DFT results

Within r²SCAN, cubic TiMnFeCo (F4̄3m) is found to have a volume of 12.5 Å³ per atom.

Within r2SCAN+rVV10, rhombohedral La₂BiN (R3̄m) is found to have a formation energy of -1.22 eV per atom.

Within r2SCAN+rVV10, rhombohedral CoAlGe₂Te₆ (R3) is found to have a density of 5.99 g/cm³, an energy above competing phases of 25 meV/atom and a cohesive energy of 3.38 eV/atom.

hexagonal CsIrO₃ (P6₃/mmc) was studied in r²SCAN, where its calculated band gap equals 0.33 eV.

Within r²SCAN, a (0001)-oriented hexagonal Zr₂Be₂I surface (P6₃/mmc) is found to have a surface energy of 0.48 J/m².

a (111̄)-oriented monoclinic Ce₂MgZr₅N₁₀ surface (Cm) was studied in r²SCAN, where its surface energy equals 1.67 J/m².

Within r2SCAN+rVV10, triclinic Rb₃NbTeS₃ (P1) is found to have a volume of 34.2 Å³ per atom.

Within r2SCAN+rVV10, orthorhombic ThTe₄ (I222) is found to have a net magnetic moment of 0.00 μB per atom.

Within r2SCAN+rVV10, a (100)-oriented cubic KNa₂SbSe₃ surface (P2₁3) is found to have a surface energy of 0.33 J/m².

Ag3InF6 (P21/c) was studied in r2SCAN+rVV10, where its formation energy equals -1.83 eV per atom.

Within HSE, triclinic In₃Al₃SiS₈ (P1̄) is found to have a calculated band gap of 2.42 eV.

a (0001)-oriented trigonal YZr₂O₅Cl surface (P3̄m1) was studied in r2SCAN+rVV10, where its ionization potential equals 7.63 eV.

Within DD-r2SCANH with spin-orbit coupling, orthorhombic RuTeSe (Pbca) is found to have an excess of the least direct gap over the band gap by DD-r2SCANH of 0.00 eV.

tetragonal Na₂La₂Ti₂SiO₁₀ (I4/mmm) (face: (0 0 1)) was studied in r²SCAN, where its mean surface energy of the equilibrium shape equals 0.75 J/m², its share of the equilibrium shape on its main form of face equals 52 %, its flatness of the equilibrium shape equals 2.07, its elongation of the equilibrium shape equals 1, its sphericity of the equilibrium shape equals 0.81 and its formation energy of a 5 nm particle equals -3.128 eV per atom.

Within RPA, on RPBE's structures, a (001)-oriented tetragonal Ta₂Ru₃ surface (I4/mmm) (sites: 1) is found to have an adsorption energy of H in the RPA of -0.37 eV.

a (001)-oriented tetragonal ZrCo₂Si₂ surface (I4/mmm) (spin-unpolarized) was studied in r²SCAN, where its surface energy equals 2.18 J/m².

Within r²SCAN, tetragonal Sm₂Pt₂In (P4/mbm) (remark: 4f moments left out) is found to have a net magnetic moment of 0.00 μB per atom.

Within r²SCAN, a (001)-oriented tetragonal ScCo₂P₂ surface (I4/mmm) is found to have a work function of 3.23 eV.

Cu6ZnO8 (Fm-3m) was studied in r²SCAN, where its formation energy equals -0.80 eV per atom.

Within r²SCAN, trigonal Ag₄Au₉Ga₂ (P31m) is found to have a net magnetic moment of 0.00 μB per atom.

Within HSE, orthorhombic TiO(SO₄)·H₂O (P2₁2₁2₁) is found to have a calculated least direct gap of 4.21 eV.

LiSr2Mg2AlN4 (P21/c) was studied in r²SCAN, where its density equals 3.83 g/cm³, its energy above competing phases equals 29 meV/atom and its cohesive energy equals 4.10 eV/atom.

orthorhombic Na₂MgCl₄ (Imma) was studied in r2SCAN+rVV10, where its bulk modulus equals 28 GPa.

monoclinic metallic silver (Ag) (C2/m) was studied in GGA-PBEsol, where its volume equals 18.1 Å³ per atom. Measurements on Ag (Fm-3m) find a volume of 17.06 Å³/atom (diffraction).

orthorhombic Cd₅(SH)S₄Cl (Pmn2₁) was studied in HSE06+D3, where its calculated band gap equals 2.42 eV.

tetragonal NiCu₂Be₂Ga (I4/mmm) was studied in r²SCAN, where its formation energy equals -0.19 eV per atom.

trigonal Ti₂SiTe₆ (P3̄1m) was studied in r2SCAN+rVV10, where its density equals 5.91 g/cm³, its energy above competing phases equals 90 meV/atom, its cohesive energy equals 3.79 eV/atom and its states at Fermi level equals 0.47 per eV per atom.

Sc2Hf2N3 (R-3m) was studied in r²SCAN, where its bulk modulus equals 198 GPa.

triclinic CsAgSn₁₅Te₁₅ (P1) was studied in r2SCAN+rVV10, where its net magnetic moment equals 0.00 μB per atom.

Within r²SCAN, the (110) surface of NaBaHfSbO6 (F-43m) is found to have an ionization potential of 5.99 eV.

cubic NdMgNi₄ (F4̄3m) was studied in r²SCAN, where its density equals 7.71 g/cm³, its energy above competing phases equals -34 meV/atom and its states at Fermi level equals 0.56 per eV per atom.

Within HSE, orthorhombic Lu₂HfO₅ (Pnma) is found to have a calculated least direct gap of 4.96 eV.